Calculations on AlB2N3 (space group C2/m) (at 1.5 GPa) with LDA yield a mean atomic volume of 9.4 Å^3/atom. With PBEsol, we obtain for a sheet of WSSe (remark: doubtful) a WF of 4.84 eV. Measurements on TiTe2 (P-3m1) find a volume of 26.76 Å³/atom (diffraction). Calculations on TiTe2 (space group R3m) with rev-vdW-DF2 yield a mean atomic volume of 27.0 Å^3/atom. Calculations on Co2CaCO (space group Fmmm) (P = 4 GPa) with PET-OMat-S (machine-learned potential) yield a mean atomic volume of 13.4 Å^3/atom. As measured, Al2Se3 (Cc) has a band gap of 3.1 eV (α, monoclinic). With PBE0@PBE, we obtain for Al2Se3 (space group Cc) a calculated minimum direct energy gap of 3.577 eV. With PBE0@PBE, we obtain for Ge2SiN4 (space group R3m) (-0.75% (0001) biaxial strain) a calculated bandgap of 3.78 eV. With rev-vdW-DF2, we obtain for PtWSe4 (space group P-3m1) (remark: doubtful) a density of states within about 0.2 eV of the Fermi energy of 0.200 states/eV per atom. With SCAN, we obtain for AuAg2CuIn12 (space group Pmm2) a density of states within about 0.4 eV of the Fermi energy of 0.320 states/eV per atom. Calculations on Pd2PtCoSi4 (space group Pm) (uniaxial [010] strain of +3%) with PET-OMat-S (machine-learned potential) yield a mean atomic volume of 14.4 Å^3/atom. Calculations on TlCsP2S6 (space group Imm2) (-2.4% (100) biaxial strain) with PBEsol yield a longest S–neighbour distance in the first coordination sphere of 2.143 angstrom and an ε_⊥ (normal to the (100) plane) of 0.798 %. Calculations on SnHfGeSiO8 (space group P2) with MACE-MPA-0 (machine-learned potential) yield a ΔE_f of -2.48 eV atom⁻¹. Experiment gives FePt (L1_0, P4/mmm) a Debye temperature of 340 K (correlated Debye model). With EAM (force field), we obtain for FePt (space group Pm-3m) (remark: not the ground state) an aggregate compressional wave velocity V_P of 4.446 km/s, a speed of sound (shear waves, polycrystal) of 1.984 km/s and a θ_D from the mean sound velocity of 288.6 K. Calculations on CoNi7SiGe7 (space group Cm) with PBEsol (remark: doubtful: the average over energy may be far from the value at the Fermi level itself, and can even change the other way) yield a density of states within about 0.4 eV of the Fermi energy of 0.315 states/eV per atom. With rSCAN, we obtain for ordered Sn0.75Ge0.25O2 (space group P2) (uniaxial [010] strain of +1%) (remark: doubtful) a hole conductivity effective mass (directional harmonic mean) of 2.530 m0. With PBEsol, we obtain for ordered AlP0.5As0.5 (space group R3m) (uniaxial [0001] strain of -0.5%) (remark: without LO-TO splitting) a highest-frequency Γ mode without LO–TO splitting of 421 cm-1. Experiment gives In2Ag (C16, I4/mcm) a band gap of 0 eV (a metal, no gap). Calculations on In2Ag (space group R-3m) with r2SCAN+rVV10 yield a calculated bandgap of 0.00 eV. Calculations on ZnSiSb2 (space group R3m) with PBE+D3(BJ) yield a mean atomic volume of 27.4 Å^3/atom. Calculations on CoGdGe (space group Pnma) with PBE+U yield a maximum spin magnetic moment on a single atom of 6.940 μB. With PBE, we obtain for BaCsI3 (space group Pm-3m) an effective mass of electrons of 0.39 m0. Calculations on ordered In0.25Ga0.25Al0.5P (space group Pm) with PBE yield a mean P-site bond distance (CN = 4) of 2.434 angstrom. With rSCAN, we obtain for trigonal BaSi2 a density of states within about 0.2 eV of the Fermi energy of 0.293 states/eV per atom and an average electron speed at the Fermi level of 5.828 10⁵ m/s. With PBEsol, we obtain for alpha-WSi2 ((100) plane strained biaxially by -1.5%, remaining dimensions unchanged) an average distance from each atom to its closest neighbor of 2.560 angstrom, a min. W–1NN distance of 2.571 angstrom and a longest W–neighbour distance in the first coordination sphere of 2.585 angstrom. With PBE, we obtain for Pb2BiTaO6 (space group P4/mmm) a mean atomic volume of 15.7 Å^3/atom. With MACE-MPA-0 (machine-learned potential), we obtain for WZrO5 (space group I4mm) (P = 7.5 GPa) a mean atomic volume of 18.6 Å^3/atom. In the lab, NbKO3 (Amm2) at ambient pressure shows a density of 4.64 g/cm³ (298 K). Calculations on rhombohedral NbKO3 (space group R3m) (P = 4 GPa) with PBEsol yield a cell parameter a of 5.609 angstrom, a c-axis length of 6.880 angstrom, a volumetric mass density of 4.784 g/cm^3, an average distance from each atom to its closest neighbor of 2.075 angstrom, a min. Nb–1NN distance of 1.908 angstrom and a longest Nb–neighbour distance in the first coordination sphere of 2.067 angstrom. When Pd (Fm-3m) is measured, the Young's modulus is 123 GPa (polycrystal, conventional grain size). When Pd (fcc, Fm-3m) is measured, the shear modulus is 46.1 GPa. Calculations on hcp Pd (space group P6_3/mmc) with PBE yield a density of states within about 0.2 eV of the Fermi energy of 2.403 states/eV per atom, an average electron speed at the Fermi level of 2.367 10⁵ m/s, a modulus of rigidity (Hill average) of 37.75 GPa, a Young's modulus E in the Hill approximation of 105.4 GPa, a second-order elastic constant C11 of 233.9 GPa and a second-order elastic constant C12 of 159.5 GPa. With PET-MAD-S 1.6 (machine-learned potential), we obtain for B6AlP7 (space group R3m) a lowest zone-centre optic mode frequency (negative when imaginary) of 87.25 cm-1. With GW (G0W0@PBE), we obtain for RbCdF3 (space group Pm-3m) (on the lattice of CsCdF3) a calculated bandgap of 5.86 eV. Calculations on CdHgZnTe3 (space group Imm2) (-1.5% biaxial strain in the (001) plane) with Stillinger-Weber (force field) yield an energy difference ΔE with respect to the unstrained lattice of 2.942 meV/atom and a mean in-plane stress σ_∥ (positive = tensile) of -0.988 GPa. With PET-OMat-S (machine-learned potential), we obtain for Ti2AlCu (space group P4/mmm) a ΔE_f of -0.24 eV atom⁻¹. With LDA, we obtain for ordered InP0.5Sb0.5 (space group P3m1) a calculated bandgap of 0.00 eV. Calculations on AlBiO3 (space group Pmm2) (P = 12 GPa) with revPBE+D3(BJ) yield a calculated bandgap of 0.00 eV.